monoclinic Y₂O₃ [C2/m, No. 12] by r2SCAN -> calculated least direct gap 4.78 eV [experimental value: Y2O3 (Ia-3): band gap 5.7 eV]
tetragonal Li₅LuS₄ [P4̄2m, No. 111] by HSE06 -> calculated least direct gap 4.40 eV
rhombohedral LiAsO₃ [R3c, No. 161] by r2SCAN+U -> calculated least direct gap 2.43 eV
trigonal MgBe₂N₂ [P3̄m1, No. 164] by HSEsol -> calculated least direct gap 6.76 eV, density 3.15 g/cm³
monoclinic HfTiO₄ [P2/c, No. 13] by HSE06 -> calculated least direct gap 5.03 eV, calculated band gap with spin-orbit coupling 4.98 eV, density 7.29 g/cm³, energy above competing phases 27 meV/atom [experimental value: HfTiO4 (Pbcn): density 7.21 g/cm³; HfTiO4 (orthorhombic, Pbcn): optical gap 3.42 eV (film, annealed, indirect allowed transition, XPS Hf:Ti 0.38:0.62, optical absorption)]
rhombohedral TlLuS₂ [R3̄m, No. 166] by HSE06 -> calculated least direct gap 3.25 eV
rhombohedral HoYO₃ [R32, No. 155] by HSE06 (remark: 4f levels left out) -> calculated least direct gap 6.17 eV
tetragonal Cs₂TeI₄ [P4/mmm, No. 123] by HSE06 -> calculated least direct gap 1.98 eV
orthorhombic HfTiN₂Cl₂ [Pmm2, No. 25] by HSE06 -> calculated least direct gap 2.02 eV
hexagonal NaBaSb [P6₃/mmc, No. 194] by HSEsol -> calculated least direct gap 1.10 eV, density 4.61 g/cm³, energy above competing phases 43 meV/atom
trigonal MnSe [P3̄m1, No. 164] by HSE06 -> calculated least direct gap 2.75 eV [experimental value: MnSe (F-43m): band gap 3.4 eV (film)]
tetragonal K₂CoI₄ [I4̄2m, No. 121] by r2SCAN -> calculated least direct gap 2.03 eV
rhombohedral BaBiF₅ [R3m, No. 160] by PBE0 -> calculated least direct gap 7.60 eV, density 7.03 g/cm³, energy above competing phases 120 meV/atom
cubic LiAlSi [F4̄3m, No. 216] by r2SCAN -> calculated least direct gap 1.96 eV
orthorhombic AgVCl₆ [Fddd, No. 70] by HSE06 -> calculated least direct gap 1.62 eV
rhombohedral InPa(BO₃)₂ [R3̄, No. 148] by HSE06 -> calculated least direct gap 3.76 eV
orthorhombic KTiF₅ [Ima2, No. 46] by r2SCAN -> calculated least direct gap 5.17 eV
tetragonal LiPbF₃ [P4mm, No. 99] by HSE06 -> calculated least direct gap 5.46 eV
rhombohedral SbSiTe₃ [R3̄, No. 148] by HSE06 -> calculated least direct gap 0.92 eV [experimental value: band gap 0.6 eV (powder, optical absorption edge)]
tetragonal Li₅AlO₄ [P4̄m2, No. 115] by HSE06 -> calculated least direct gap 6.87 eV
rhombohedral Ca₂PH [R3̄m, No. 166] by HSE06 -> calculated least direct gap 2.12 eV
SrAgSeF [P4/nmm] by HSE06 -> calculated least direct gap 2.12 eV
tetragonal Cs₂CuPdBr₅ [P4/mmm, No. 123] by HSE06 -> calculated least direct gap 1.52 eV
rhombohedral Pb₂Bi₄Sb₂Te₁₁ [R3m, No. 160] by HSE06 -> calculated least direct gap 0.83 eV
Cs2KAsF6 [Fm-3m] by HSE06 -> calculated least direct gap 5.99 eV, density 4.05 g/cm³, energy above competing phases 47 meV/atom
orthorhombic Na₅TlO₄ [Pnc2, No. 30] by r2SCAN -> calculated least direct gap 1.42 eV
monoclinic NaAsSeS [Cc, No. 9] by HSE06 -> calculated least direct gap 1.36 eV
tetragonal RbTlCl₄ [I4₁/a, No. 88] by HSE06 -> calculated least direct gap 3.80 eV
monoclinic Rb₂PdI₅ [C2/m, No. 12] by HSE06 -> calculated least direct gap 0.94 eV
monoclinic BaLu₂F₈ [C2, No. 5] by PBE0 -> calculated least direct gap 9.72 eV, density 5.56 g/cm³, energy above competing phases 77 meV/atom
rhombohedral Mn₂O₃ [R3̄, No. 148] by PBE -> calculated least direct gap 0.57 eV [experimental value: Mn2O3 (ζ, perovskite, P-1): band gap 0.45 eV (direct)]
orthorhombic CsLaZnTe₃ [Cmcm, No. 63] by r2SCAN -> calculated least direct gap 1.98 eV [experimental value: band gap 2.12 eV (orthorhombic, approximate)]